Calculations on Ti2NCl [P-6m2, No. 187] with DFT (PBE) yield a K0 of 138 GPa.

With DFT (PBEsol), we obtain for HgZn5S3Se3 [P3m1, No. 156] a K0 of 68 GPa.

Calculations on Cs2AgInClF5 [I4mm, No. 107] with PET-MAD-S 1.6 (machine-learned potential) yield a K0 of 34 GPa.

Calculations on the scandium zinc indium oxide ScZnInO4 [R3m, No. 160] with SevenNet-l3i5+D3(BJ) (machine-learned potential) yield a K0 of 145 GPa.

Calculations on ordered Li3SbSe0.5S2.5 [P1, No. 1] with PET-OMat-S (machine-learned potential) yield a K0 of 20 GPa.

With PET-MAD-S 1.6 (machine-learned potential), we obtain for ordered Al0.4In0.4Ga0.2As0.4Sb0.6 [Pm, No. 6] a K0 of 52 GPa.

As measured, ZnO (Fm-3m) has a bulk modulus of 191 GPa (powder, 300 K, X-ray P-V-T Birch-Murnaghan fit). With optB88-vdW, we obtain for rock-salt ZnO [Fm-3m] a K0 of 205 GPa.

Calculations on the Fe-Co-Pt-Ni compound FeCoPtNi [Pmmm, No. 47] with PET-OMat-S (machine-learned potential) yield a K0 of 178 GPa.

Calculations on ordered Ba0.5Ca0.5RuO3 [Fm-3m, No. 225] with MACE-MPA-0 (machine-learned potential) yield a K0 of 168 GPa.

With PET-MAD-S 1.6 (machine-learned potential), we obtain for the indium aluminum nitride InAl5N6 [Cm, No. 8] a K0 of 187 GPa.

With DFT (PBEsol), we obtain for the lutetium gallium oxide LuGaO3 [C2/m, No. 12] a K0 of 140 GPa.

Calculations on ordered Hf0.5Ti0.5N [Pmmn, No. 59] with DFT (PBE) yield a K0 of 256 GPa.

Calculations on ordered LiZnAs0.5P0.5 [P-4m2, No. 115] with BLYP yield a K0 of 50 GPa.

With DFT (PBEsol), we obtain for the Ti-Re compound TiRe2 [P63/mmc, No. 194] a K0 of 277 GPa.

In the lab, LaNbO4 (C2/c) shows a bulk modulus of 111 GPa (high-pressure study to 3.3 GPa). Calculations on fergusonite LaNbO4 with SevenNet-0 (machine-learned potential) (remark: doubtful: this method may have relaxed the cell to another structure than the given one) yield a K0 of 106 GPa.

With SevenNet-l3i5 (machine-learned potential), we obtain for the nickel indium bismuth antimonide Ni6In2BiSb [Pmm2, No. 25] a K0 of 111 GPa.

Calculations on Ag2CS3 [Cmc21, No. 36] with SevenNet-0 (machine-learned potential) yield a K0 of 23 GPa.

With DFT (PBEsol), we obtain for the tungsten aluminum nitride WAlN2 [P3m1, No. 156] a K0 of 255 GPa.

With PET-MAD-S 1.6 (machine-learned potential), we obtain for Cd2InSbS4Br2 [Cm, No. 8] a K0 of 28 GPa.

Measurements on Ni (Fm-3m) find a bulk modulus of 177.3 GPa (soft). Calculations on Ni [Fm-3m] with DFT (PBEsol) yield a K0 of 231 GPa.

Calculations on ordered CdTe0.5Se0.25S0.25 [P-42m, No. 111] with Stillinger-Weber (force field) yield a K0 of 48 GPa.

Calculations on Al6N3AsP2 [P31m, No. 157] with PET-OMAD-S (machine-learned potential) yield a K0 of 112 GPa.

With Stillinger-Weber (force field), we obtain for ordered CdS0.4Se0.4Te0.2 [Imm2, No. 44] a K0 of 54 GPa.

Calculations on ordered AgAl0.5Ga0.5Te2 [I-4, No. 82] with DFT (PBE) yield a K0 of 42 GPa.

Calculations on HfRu2IrO8 [P2/m] with MACE-MPA-0 (machine-learned potential) yield a K0 of 219 GPa.

Calculations on the titanium indium oxide TiIn3O6 [R3, No. 146] with SevenNet-0 (machine-learned potential) yield a K0 of 131 GPa.

With DFT (PBEsol), we obtain for the aluminum indium gallium antimonide Al2InGa3Sb6 [P31m, No. 157] a K0 of 50 GPa.

Calculations on ordered Ga1.5Al0.5NP [Cm, No. 8] with PET-MAD-S 1.6+D3(BJ) (machine-learned potential) yield a K0 of 121 GPa.

With SevenNet-l3i5 (machine-learned potential), we obtain for YLuGe2O7 [C2, No. 5] a K0 of 125 GPa.

With Stillinger-Weber (force field), we obtain for ordered Cd0.6Zn0.4S0.6Te0.2Se0.2 [P1, No. 1] a K0 of 66 GPa.

With DFT (PBEsol), we obtain for Si3Ge2Sn [Cm] a K0 of 74 GPa.

Calculations on SnSi4C3Ge2 [P3m1, No. 156] with GFN1-xTB (tight binding) yield a K0 of 114 GPa.